Calculated properties

Crystal & Space group & Case & Method & Remark & Result & measured \\
\hline
rock-salt SnSe & Fm-3m & - & PBE & - & mean atomic volume 28.6 A^3/atom & volume 27.27 Å³/atom (diffraction) \\
Hf$_{3}$TiO$_{8}$ & P$\bar{4}$m2 & - & PBE & doubtful & hole effective mass (harmonic mean over directions) 1.259 mₑ & - \\
AuAg$_{2}$ & P$\bar{3}$m1 & - & PBEsol & - & DOS at the Fermi level 0.264 states/eV per atom; mean Fermi speed 13.04 10⁵ m/s & - \\
Cd$_{3}$Zn$_{5}$S$_{5}$Se$_{3}$ & Cm & - & PBE & - & shortest Cd nearest-neighbour distance 2.541 Å; maximum first-shell Cd–neighbour separation r$_{max}$ 2.643 Å & - \\
ZrCo$_{6}$Ge$_{3}$Si$_{3}$ & P$\bar{6}$m2 & +1.6% (0001) biaxial strain & PBEsol & doubtful: the average over energy may be far from the value at the Fermi level itself, and can even change the other way & average DOS within approximately ±0.4 eV of the Fermi level 0.695 states/eV per atom & - \\
TiRuIrAl & P4mm & pressurized to 3 GPa & PBEsol & - & dilatation ΔV/V -1.203 % & - \\
YPb$_{2}$NbO$_{6}$ & P4/mmm & - & r2SCAN & doubtful & hole effective mass (harmonic mean over directions) 0.729 mₑ & - \\
SnCdTe$_{2}$ & P$\bar{6}$m2 & pressurized to 6 GPa & rev-vdW-DF2 & - & mean atomic volume 28.3 A^3/atom & - \\
FePb2TaO6 & Pmna & - & PBEsol & not the ground state & volumetric mass density 9.850 g/cm^3; average nearest-neighbour interatomic distance 2.099 Å; lattice parameter a 5.574 Å; cell length b 8.076 Å; cell length c 5.596 Å & - \\
Cd2AsCl & P3m1 & - & PET-OMAD-S+D3(BJ) (machine-learned potential) & - & Voigt–Reuss–Hill shear modulus 7.83 GPa; E$_{Hill}$ 21.66 GPa; elastic stiffness coefficient c$_{11}$ 67.38 GPa; elastic stiffness coefficient c$_{12}$ 50.24 GPa; elastic stiffness coefficient c$_{13}$ 19.97 GPa; elastic stiffness coefficient c$_{33}$ 24.67 GPa & - \\
wurtzite AlSb & P63mc & - & PET-MAD-S 1.6+D3(BJ) (machine-learned potential) & - & mean atomic volume 29.1 A^3/atom & AlSb (F-43m): volume 28.86 Å³/atom (diffraction) \\
HfVO$_{4}$ & Pc & pressurized to 7.5 GPa & PBEsol & - & average DOS within approximately ±0.4 eV of the Fermi level 0.342 states/eV per atom; spin polarization near the Fermi level 96.35 %; maximum local spin moment 0.979 Bohr magnetons & - \\